Computed values

HfOS7Ti3 (space group Amm2, No. 38) by GGA-PBE -> D_calc 3.973 g/cm^3, average nearest-neighbor distance 2.264 Å, length of lattice vector a 6.869 Å, unit-cell edge length b 8.332 Å, cell parameter along the c axis 8.216 Å, average distance from O to its 3 nearest neighbors 2.006 Å
potassium tin arsenide KSnAs, slab model of the (10-10) surface, slab thickness of about 7 Å by r²SCAN -> EA 2.72 eV
magnesium oxide, slab model of the (110) surface, t ≈ 10 Å, outermost Mg atoms replaced with Zn by r²SCAN -> EA 4.16 eV
(010)-oriented AlIn4P3Sb2 surface (space group R3m, No. 160), slab thickness = 6.4 Å by GGA-PBEsol -> average nearest-neighbor distance 2.537 Å, extent of the slab's atomic coordinates along the surface normal 5.262 Å, smallest interatomic separation 2.316 Å
germanium nitride (space group P31c, No. 159) by r²SCAN -> length of lattice vector a 8.214 Å, cell parameter along the c axis 5.940 Å [experiment: a = 8.202, c = 5.941 Å (powder)]
Co3IrSi4 (space group R3), Ga substituting for Si (next to 6 Co, 1 Ir and 6 Si), 1 in 16 by MACE-MPA-0 (machine-learned potential) -> substitution energy E_sub 0.52 eV
rock-salt hafnium nitride (space group Fm-3m, No. 225) by optB88-vdW (remark: doubtful: it includes the strain energy of another functional's geometry) -> E_f -2.13 eV/atom [experiment: formation enthalpy -1.913 eV/atom (cubic)]
A15 Nb3Al (space group Pm-3n), In substituting for Al, 1 in 8 by r²SCAN -> length of lattice vector a 5.196 Å, avg. dopant–NN distance (12 neighbors) 2.972 Å, volumetric strain based on volume per atom 0.947 %
KNiPS4 (space group P4_2/mnm, No. 136) by HSE -> computed max. energy gap near E_F 2.961 eV, computed HOMO-LUMO energy gap ΔE_HL 2.961 eV
(11-20)-oriented Ag2Ba2BiP surface (space group P-6m2, No. 187), slab thickness = 7.1 Å by r2SCAN+D3(BJ) -> EA 3.52 eV
scandium indium nitride Sc5InN6 (space group C2/m, No. 12) by GGA-PBEsol -> orientationally averaged effective hole mass (harmonic average) 0.485 m_0
intermetallic NiAl5 (space group P2/m, No. 10), neutral Ni on the Al site (next to 10 Al and 2 Ni), 36-site supercell, μ_Al at the Al-rich limit by WC (remark: doubtful: it includes the strain energy of another functional's geometry) -> energy of formation -0.12 eV
tungsten molybdenum sulfide W2MoS6 (space group Cm, No. 8), nanosheet, 3-layer by HSE06@PBE (remark: doubtful) -> EA 3.79 eV
HfVS4 (space group P2/m) by PBE+D3(BJ) -> computed band gap 0.00 eV
Ga2In2SSe3 (space group P3m1, No. 156) by PET-OMat-S+D3(BJ) (machine-learned potential) -> c44 8.01 GPa
GeHfO8Si2 (space group P-1, No. 2) by GGA-PBE (remark: doubtful: it includes the strain energy of another functional's geometry) -> E_mix (ref. Si3GeO8 and Hf3GeO8, both C2/m) 74.44 meV atom⁻¹
lithium lutetium chloride Li2LuCl5 (space group I4/m, No. 87), (100)-oriented surface, slab thickness = 4.0 Å by HSE06@PBE -> EA 4.13 eV
(110)-oriented europium hexaboride surface (space group Pm-3m, No. 221), slab thickness = 5.8 Å by GGA-PBEsol -> surface energy σ 3.10 J/m²
titanium vanadium oxide TiVO4 (space group Cmmm, No. 65), (010)-oriented surface, slab thickness = 13.0 Å by vdW-DF -> net spin moment 0.17 μB/atom
HfO8SiZr2 (space group I-4, No. 82), Ga atom occupying a Si lattice site, site fraction 1/4 by MACE-MPA-0 (machine-learned potential) -> substitution energy E_sub 4.04 eV
zirconium platinum silicide ZrPtSi (space group F-43m, No. 216), (110)-oriented surface, slab thickness = 10.8 Å by HSE06@PBE (remark: doubtful: the step to a band edge, which was taken from another method's bands, may not hold here) -> IP 3.93 eV
MoSSe (space group P3m1, No. 156), neutral vacancy on the S sublattice (site 2 of 4), relative to the pure elements, supercell of 36 atoms by DFT-LDA (remark: doubtful: it includes the strain energy of another functional's geometry) -> energy of formation 3.61 eV
(11-20)-oriented ordered Ta0.5Nb0.5C surface (space group P-6m2, No. 187), slab thickness = 6.0 Å by GGA-PBE (remark: doubtful: it includes the strain energy of another functional's geometry) -> surface energy σ 2.51 J/m²
(110)-oriented half-Heusler niobium iron antimonide surface, slab thickness = 8.3 Å by r²SCAN -> surface energy σ 2.10 J/m²
ordered SnS1.5Se0.5 (space group Pm, No. 6), nanosheet, 1 layer thick by PBE+D3(BJ) (remark: doubtful) -> IP 6.23 eV
hafnium tin oxide HfSnO4 (space group Cmmm, No. 65), (100)-oriented surface, slab thickness = 6.7 Å by GGA-PBE -> EA 6.13 eV
GaIn3S3Se (space group Pm, No. 6) by HSE06+D3(BJ)-ATM -> computed band gap 1.50 eV
Mo4S3Se4Te (space group Pm), neutral Mo vacancy (next to 3 S, 1 Se and 2 Te), 24-atom cell, from the pure elements by PBE+D3(BJ) -> energy of formation 4.57 eV
GeSSeSn (space group R3m, No. 160), neutral Se self-interstitial, relative to the pure elements, supercell of 28 atoms by GGA-PBE (remark: doubtful: it includes the strain energy of another functional's geometry) -> energy of formation 1.81 eV
(11-20)-oriented intermetallic CoCu3 surface (space group R-3m, No. 166), slab thickness = 5.0 Å by MEAM (force field) -> surface energy σ 1.53 J/m²
Zn4SSeTe2 (space group Pm) by RPBE (remark: doubtful: it includes the strain energy of another functional's geometry) -> E_f -0.54 eV/atom
AlAsBSb (space group R3m, No. 160) by GGA-PBE -> volume per atom 21.1 Å3/atom